Calculated properties

[HSE] Rh5Pt (P-62m): electronic DOS in a window of about ±0.2 eV centered on the Fermi energy = 1.470 states/eV per atom
[HSE] Ta₂TiO₆ (Cm, no. 8): computed bandgap energy = 0.9 eV
[PBEsol+DMFT] Zr₄MoN₄ (I4/m, no. 87): highest long-lived on-site d-electron moment in the paramagnetic (PM) phase = 0.115 μB, largest instantaneous d-shell magnetic moment = 1.728 μB, mass enhancement m*/m = 1.083
[EAM (force field)] FePd₈ (I4/mmm, no. 139): bulk modulus B = 198 GPa
[MACE-MPA-0 (machine-learned potential)] ZrGe₂SiO₈ (Cmmm, no. 65): E_form = -2.4 eV per atom
[GGA-PBEsol] BaCaCu₈As₄ (C2/m, no. 12): E_form = -0.3 eV per atom
[r²SCAN] Cs₂NaSbO₄ (I4̄, no. 82): E_form = -1.7 eV per atom
[HSE] Li₂O (Pnma, no. 62), -1.5% uniaxial strain along [001] (remark: doubtful: the differences between the cells may be largely numerical noise or rounding): conduction-band effective mass = 0.77 m₀
[LDA] TaNbVWTe₈ (Cm, no. 8), +4.5% biaxial strain in the (100) plane: magnetic moment = 0.1 μB per atom
[SevenNet-0+D3(BJ) (machine-learned potential)] CO₂ (R3̄m, no. 166): average volume per atom = 14 A^3/atom; vs experiment: CO2 (Pa-3): volume = 14.82 Å³/atom (150 K, diffraction)
[r²SCAN] ZrCrP (Pnma, no. 62): electronic DOS in a window of about ±0.4 eV centered on the Fermi energy = 0.406 states/eV per atom, shear modulus (VRH average) = 108.7 GPa, Young's modulus (Voigt–Reuss–Hill average) = 261.7 GPa, maximum atom-resolved spin moment = 2.733 μB, Poisson's ratio from the Hill-averaged bulk and shear moduli = 0.204, polycrystalline longitudinal elastic wave velocity v_l = 6.830 km/s
[rSCAN] Sr₂Al₃GaSe₈ (Pm, no. 6): computed minimum vertical band gap = 3.197 eV
[r²SCAN] Cu₃AsSe₄ (P4̄3m, no. 215): average volume per atom = 21 A^3/atom
[r²SCAN] stannite Cu₂HgSiTe₄ (I4̄2m, no. 121), at 4 GPa: average volume per atom = 26 A^3/atom
[AM05] Ni7Si (Fm-3m): electronic DOS in a window of about ±0.2 eV centered on the Fermi energy = 1.281 states/eV per atom, spin polarization near E_F = -63.39 %, maximum atom-resolved spin moment = 0.602 μB
[r²SCAN] Nb₅WV₄ (P4/mmm, no. 123) (remark: without LO-TO splitting): highest Γ-point phonon frequency = 248 cm^-1
[r²SCAN] Sn3GeO8 (Pmmm), -0.5% biaxial strain in the (010) plane: a-axis length = 3.117 Å, length of lattice vector b = 6.610 Å, unit-cell parameter c = 6.630 Å, ρ = 6.768 g/cc, average distance from each atom to its closest neighbor = 1.988 Å, shortest center-to-vertex distance in the O coordination polyhedron = 1.932 Å
[Stillinger-Weber (force field)] CdZn₆Se₇ (R3m, no. 160): shear modulus (VRH average) = 28.43 GPa, Young's modulus (Voigt–Reuss–Hill average) = 74.08 GPa, C11 = 108.3 GPa, C12 = 45.29 GPa, C13 = 39.36 GPa, C33 = 99.21 GPa
[LDA] Ru₂Al₃ (I4/mmm, no. 139), -0.75% uniaxial strain along [100] (remark: doubtful: the average over energy may be far from the value at the Fermi level itself, and can even change the other way): electronic DOS in a window of about ±0.2 eV centered on the Fermi energy = 0.268 states/eV per atom
[GGA-PBEsol] LiRa₂ReO₆ (Fm3̄m, no. 225): computed minimum vertical band gap = 1.923 eV
[rVV10] C10H15N3S8 (P1) (remark: doubtful): conduction-band effective mass = 3.02 m₀
[N12] Pb₂SO (Pmma, no. 51): E_form = -0.5 eV per atom
[GGA-PBEsol] SnGe₅S₂Se₄ (C2/m, no. 12): computed bandgap energy = 0.0 eV
[SOGGA] stannite-type Cu₂CdSnS₄, +1% uniaxial strain along [110]: E_strain = 0.444 meV/atom, longitudinal stress in uniaxial tension (+) or compression (−) = 0.754 GPa
[PET-OMat-S (machine-learned potential)] Zr₅Al₂B₃ (R3̄m, no. 166): C44 = 63.50 GPa, Poisson's ratio from the Hill-averaged bulk and shear moduli = 0.283, polycrystalline longitudinal elastic wave velocity v_l = 5.747 km/s, v_t (polycrystal) = 3.161 km/s, Debye temperature from elastic constants = 401.1 K
[SevenNet-0 (machine-learned potential)] Ca₅Au₄Mg (P4/mmm, no. 123) (remark: without LO-TO splitting): highest Γ-point phonon frequency = 177 cm^-1
[GGA-PBEsol] MnFe2Al3 (Cmmm), at 6 GPa: a-axis length = 3.981 Å, length of lattice vector b = 12.02 Å, unit-cell parameter c = 2.883 Å, ρ = 5.961 g/cc, average distance from each atom to its closest neighbor = 2.435 Å, shortest center-to-vertex distance in the Mn coordination polyhedron = 2.458 Å
[r²SCAN] PbCd3S4 (Pm): average volume per atom = 27 A^3/atom
[HSE06+D3] WSeS (C2/m, no. 12): average volume per atom = 19 A^3/atom
[GGA-PBEsol] SrZnF₄ (I4₁/a, no. 88): median energy of optical transitions = 12.92 eV
[AM05] Ni₂B (I4/mcm, no. 140), +1% uniaxial strain along [001], other dimensions held: electronic DOS in a window of about ±0.2 eV centered on the Fermi energy = 0.614 states/eV per atom
[r²SCAN] Na₂LiCa₆N₃Se₃ (C2/m, no. 12): computed minimum vertical band gap = 1.078 eV